DFT results

vdW-DF3-opt2 predicts that V (Im-3m) has a shear modulus of a randomly oriented polycrystal of 28.8 GPa, an orientation-averaged Young's modulus of 82.3 GPa, a Poisson's ratio (polycrystalline average) of 0.428, a C$_{11}$ of 281 GPa, a C$_{12}$ of 146 GPa and a C$_{13}$ of 146 GPa. When it is measured, the shear modulus is 46.8 GPa (bcc), the Young's modulus is 130 GPa (bcc), the Poisson's ratio is 0.365 (bcc), the C11 is 228 GPa (single crystal, 300 K) and the C12 is 119 GPa (cubic, single crystal, 293 K).
PBE0 gives rock-salt RbBr (Fm-3m) a shear modulus of a randomly oriented polycrystal of 6.67 GPa, an orientation-averaged Young's modulus of 17.0 GPa, a Poisson's ratio (polycrystalline average) of 0.275, a C$_{11}$ of 29.2 GPa, a C$_{12}$ of 4.3 GPa and a C$_{13}$ of 4.3 GPa. Measurements on it find a shear modulus of 6.35 GPa (rock salt, single crystal, 300 K, Hill average of measured single-crystal constants, ultrasonic pulse), a Young's modulus of 16.71 GPa (NaCl structure, polycrystal, 298 K, Voigt-Reuss-Hill average of single-crystal constants, from single-crystal elastic constants), a Poisson's ratio of 0.298 (rock salt, single crystal, 295 K, Hill average of single-crystal constants, ultrasonic pulse), a C11 of 31.7 GPa (single crystal, 298 K, adiabatic) and a C12 of 5 GPa (cubic, single crystal, 300 K).
revPBE predicts that rock salt ytterbium arsenide has a shear modulus of a randomly oriented polycrystal of 26.8 GPa, an orientation-averaged Young's modulus of 68.9 GPa, a Poisson's ratio (polycrystalline average) of 0.286, a C$_{11}$ of 130 GPa, a C$_{12}$ of 15.7 GPa and a C$_{13}$ of 15.7 GPa. When it is measured, the C11 is 250.5 GPa (NaCl structure, single crystal, Brillouin scattering) and the C12 is 147.8 GPa (NaCl structure, single crystal, Brillouin scattering).
revPBE+D3 gives dhcp La (P63/mmc) a shear modulus of a randomly oriented polycrystal of 19.2 GPa, an orientation-averaged Young's modulus of 46.2 GPa, a Poisson's ratio (polycrystalline average) of 0.202, a C$_{11}$ of 54.3 GPa, a C$_{12}$ of 17.4 GPa and a C$_{13}$ of 6.8 GPa. As measured, it has a shear modulus of 14.9 GPa (dhcp), a Young's modulus of 38 GPa (dhcp) and a Poisson's ratio of 0.288 (derived from other measured elastic data).
r2SCAN0 gives titanium beryllide (TiBe$_{12}$) (I4/mmm, no. 139) a shear modulus of a randomly oriented polycrystal of 158 GPa, an orientation-averaged Young's modulus of 339 GPa, a Poisson's ratio (polycrystalline average) of 0.0745, a C$_{11}$ of 388 GPa, a C$_{12}$ of -3.2 GPa and a C$_{13}$ of 16.7 GPa. Measurements on it find a shear modulus of 127 GPa (ceramic, ultrasonic velocity), a Young's modulus of 282 GPa (D2b) and a Poisson's ratio of 0.099 (D2b).
r2SCAN predicts that zinc-blende InAs (F-43m) has a shear modulus of a randomly oriented polycrystal of 28.6 GPa, an orientation-averaged Young's modulus of 73.6 GPa, a Poisson's ratio (polycrystalline average) of 0.286, a C$_{11}$ of 82.2 GPa, a C$_{33}$ of 82.2 GPa and a C$_{44}$ of 38.2 GPa. In the lab, it shows a shear modulus of 31.4 GPa (zincblende, isotropic polycrystal average), a Young's modulus of 76 GPa (polycrystal), a Poisson's ratio of 0.3, a C11 of 83.3 GPa (cubic ZnS structure) and a C44 of 39.5 GPa (single crystal, 293 K, ultrasonic).
PBE predicts that monazite-type europium phosphate has a shear modulus of a randomly oriented polycrystal of 47.2 GPa, an orientation-averaged Young's modulus of 121 GPa, a Poisson's ratio (polycrystalline average) of 0.283, a C$_{11}$ of 199 GPa, a C$_{12}$ of 53.7 GPa and a C$_{13}$ of 62.3 GPa. In the lab, it shows a shear modulus of 63 GPa (monazite) and a Young's modulus of 162 GPa (monazite).
RPBE predicts that orthorhombic europium manganite has a shear modulus of a randomly oriented polycrystal of 65.8 GPa, an orientation-averaged Young's modulus of 172 GPa, a Poisson's ratio (polycrystalline average) of 0.306, a C$_{11}$ of 206 GPa, a C$_{12}$ of 108 GPa and a C$_{13}$ of 96.3 GPa.
PBE+D3 gives antifluorite magnesium germanide (Fm-3m, no. 225) a shear modulus of a randomly oriented polycrystal of 46.7 GPa, an orientation-averaged Young's modulus of 109 GPa, a Poisson's ratio (polycrystalline average) of 0.168, a C$_{11}$ of 117 GPa, a C$_{12}$ of 23.9 GPa and a C$_{13}$ of 23.9 GPa. When it is measured, the shear modulus is 46.8 GPa (Voigt average from measured stiffnesses), the C11 is 117.9 GPa (sound velocities) and the C12 is 23 GPa.
rVV10 predicts that spinel germanium nitride has a shear modulus of a randomly oriented polycrystal of 149 GPa, an orientation-averaged Young's modulus of 356 GPa, a Poisson's ratio (polycrystalline average) of 0.197, a C$_{11}$ of 321 GPa, a C$_{12}$ of 133 GPa and a C$_{13}$ of 133 GPa. As measured, it has a shear modulus of 188 GPa (laser ultrasonics).
r2SCAN+rVV10 gives B2 MgAg (Pm-3m) a shear modulus of a randomly oriented polycrystal of 33.5 GPa, an orientation-averaged Young's modulus of 87.2 GPa, a Poisson's ratio (polycrystalline average) of 0.303, a C$_{11}$ of 93.6 GPa, a C$_{12}$ of 64.0 GPa and a C$_{13}$ of 64.0 GPa. Experimentally, it has a C11 of 83.8 GPa (single crystal, 300 K, ultrasonic pulse-echo) and a C12 of 56 GPa (B2, single crystal, 298 K).
PBEsol gives C-type scandia a shear modulus of a randomly oriented polycrystal of 83.3 GPa, an orientation-averaged Young's modulus of 216 GPa, a Poisson's ratio (polycrystalline average) of 0.299, a C$_{11}$ of 280 GPa, a C$_{12}$ of 129 GPa and a C$_{13}$ of 129 GPa. Measurements on it find a shear modulus of 90.52 GPa (sonic resonance), a Young's modulus of 200 GPa (cubic) and a Poisson's ratio of 0.288 (polycrystal, 99.8% dense, ultrasonic pulse-echo).
vdW-DF2 predicts that zinc-blende AlP (F-43m) has a shear modulus of a randomly oriented polycrystal of 50.0 GPa, an orientation-averaged Young's modulus of 123 GPa, a Poisson's ratio (polycrystalline average) of 0.228, a C$_{11}$ of 122 GPa, a C$_{12}$ of 51.9 GPa and a C$_{13}$ of 51.9 GPa.
optB86b-vdW predicts that hcp cadmium has a shear modulus of a randomly oriented polycrystal of 18.1 GPa, an orientation-averaged Young's modulus of 48.6 GPa, a Poisson's ratio (polycrystalline average) of 0.341, a C$_{11}$ of 99.6 GPa, a C$_{12}$ of 51.4 GPa and a C$_{13}$ of 35.7 GPa. In experiments on it, the shear modulus is 24.5 GPa (hcp (Mg type)), the Young's modulus is 55.2 GPa (hexagonal), the Poisson's ratio is 0.3 (293 K, isotropic solid), the C11 is 110 GPa, the C12 is 39.5 GPa (hexagonal, single crystal, 300 K) and the C13 is 41 GPa (hexagonal, single crystal, 298 K).
HSEsol predicts that L12 scandium trialuminide has a shear modulus of a randomly oriented polycrystal of 81.4 GPa, an orientation-averaged Young's modulus of 190 GPa, a Poisson's ratio (polycrystalline average) of 0.169, a C$_{11}$ of 204 GPa, a C$_{12}$ of 41.8 GPa and a C$_{13}$ of 41.8 GPa. Experiment gives ScAl3 (Pm-3m) a shear modulus of 68 GPa, a Young's modulus of 166 GPa (L1_2, 298 K) and a Poisson's ratio of 0.22 (L1_2, 298 K).
AM05 gives MgCu2-type lanthanum dialuminide a shear modulus of a randomly oriented polycrystal of 49.8 GPa, an orientation-averaged Young's modulus of 122 GPa, a Poisson's ratio (polycrystalline average) of 0.221, a C$_{11}$ of 151 GPa, a C$_{12}$ of 33.8 GPa and a C$_{13}$ of 33.8 GPa. Experimentally, it has a C11 of 144 GPa.
RPBE predicts that L12 trinickel silicide has a shear modulus of a randomly oriented polycrystal of 97.9 GPa, an orientation-averaged Young's modulus of 252 GPa, a Poisson's ratio (polycrystalline average) of 0.288, a C$_{11}$ of 291 GPa, a C$_{12}$ of 153 GPa and a C$_{13}$ of 153 GPa. Experimentally, it has a Young's modulus of 139.3 GPa.
vdW-DF-cx predicts that beta-lithium gallate has a shear modulus of a randomly oriented polycrystal of 45.5 GPa, an orientation-averaged Young's modulus of 117 GPa, a Poisson's ratio (polycrystalline average) of 0.281, a C$_{11}$ of 165 GPa, a C$_{12}$ of 69.9 GPa and a C$_{13}$ of 52.5 GPa.
PBE gives A15 Mo3Si (Pm-3n) a shear modulus of a randomly oriented polycrystal of 129 GPa, an orientation-averaged Young's modulus of 330 GPa, a Poisson's ratio (polycrystalline average) of 0.279, a C$_{11}$ of 466 GPa, a C$_{12}$ of 141 GPa and a C$_{13}$ of 141 GPa. Experiment gives it a Young's modulus of 294.2 GPa (293 K) and a C11 of 505 GPa (single crystal, nanoindentation).
r2SCAN+rVV10 gives O12 P3 Rb1 Ti2 (R-3c, no. 167) a shear modulus of a randomly oriented polycrystal of 61.7 GPa, an orientation-averaged Young's modulus of 159 GPa, a Poisson's ratio (polycrystalline average) of 0.292, a C$_{11}$ of 176 GPa, a C$_{12}$ of 72.8 GPa and a C$_{13}$ of 112 GPa.
vdW-DF3-opt2 predicts that pyrochlore yttrium dititanate (Fd-3m, no. 227) has a shear modulus of a randomly oriented polycrystal of 106 GPa, an orientation-averaged Young's modulus of 269 GPa, a Poisson's ratio (polycrystalline average) of 0.271, a C$_{11}$ of 346 GPa, a C$_{12}$ of 120 GPa and a C$_{13}$ of 120 GPa. Experiment gives it a C11 of 329.5 GPa (single crystal, resonant ultrasound spectroscopy).
rev-vdW-DF2 gives inyoite (CaB$_3$O$_3$(OH)$_5$·4H$_2$O) (remark: it relaxed far from the starting structure) a shear modulus of a randomly oriented polycrystal of 16.3 GPa, an orientation-averaged Young's modulus of 42.1 GPa, a Poisson's ratio (polycrystalline average) of 0.293, a C$_{11}$ of 64.4 GPa, a C$_{12}$ of 20.0 GPa and a C$_{13}$ of 19.3 GPa.
PBEsol gives rock salt hafnium nitride a shear modulus of a randomly oriented polycrystal of 165 GPa, an orientation-averaged Young's modulus of 416 GPa, a Poisson's ratio (polycrystalline average) of 0.258, a C$_{11}$ of 633 GPa, a C$_{12}$ of 113 GPa and a C$_{13}$ of 113 GPa. As measured, it has a shear modulus of 141 GPa (isotropic average), a Young's modulus of 420 GPa (ceramic, 298 K, stoichiometric, porosity unknown), a Poisson's ratio of 0.25 (cubic), a C11 of 679 GPa (rock salt) and a C12 of 119 GPa (rock salt).
optB86b-vdW gives rubidium tetrachlorocuprate (Rb$_2$CuCl$_4$) (Cmce, no. 64) a shear modulus of a randomly oriented polycrystal of 8.09 GPa, an orientation-averaged Young's modulus of 21.1 GPa, a Poisson's ratio (polycrystalline average) of 0.304, a C$_{11}$ of 46.6 GPa, a C$_{12}$ of 13.6 GPa and a C$_{13}$ of 13.5 GPa.